{"formula": "(11-20)-oriented intermetallic Ni3CuAl3 surface", "sg": "No. 160", "case": "4.0 Å thick layer", "xc": "DFT (PBEsol)", "mean density of states in a window of roughly ±0.2 eV centred on EF [states/eV per atom]": 0.961, "spin polarization around the Fermi energy [%]": -39.06, "largest atomic spin magnetic moment [μB]": 0.680}
{"formula": "B1 USb", "xc": "DFT (r2SCAN)", "mean density of states in a window of roughly ±0.2 eV centred on EF [states/eV per atom]": 0.973, "average electron speed at the Fermi level [10⁵ m/s]": 1.491, "spin polarization around the Fermi energy [%]": 83.77, "largest atomic spin magnetic moment [μB]": 2.690, "measured": "ordered moment 2.85 μB (for U)"}